{"compound": "Mn1 Pb1 Rh1 Ti1", "space_group": "No. 216", "method": "PET-OMat-S (machine-learned potential)", "bulk modulus K [GPa]": 168}
{"compound": "Ag1 In2", "space_group": "No. 166", "method": "PET-MAD-S 1.6 (machine-learned potential)", "remark": "doubtful: it relaxed to a cell whose proportions differ from the given one's by over 8%; without LO-TO splitting", "highest Γ-point phonon frequency [cm^-1]": 132}
{"compound": "Cu3AsS4", "space_group": "P-43m", "system": "+1.6% biaxial strain in the (001) plane", "method": "r²SCAN", "atomic volume [Å^3/atom]": 18.4, "experiment": "unstrained Cu3AsS4 (Pmn21): volume = 18.37 Å³/atom (diffraction)"}
{"compound": "ordered BiSe0.5S0.5", "space_group": "No. 160", "method": "MACE-MPA-0 (machine-learned potential)", "E_form [eV per atom]": -0.15}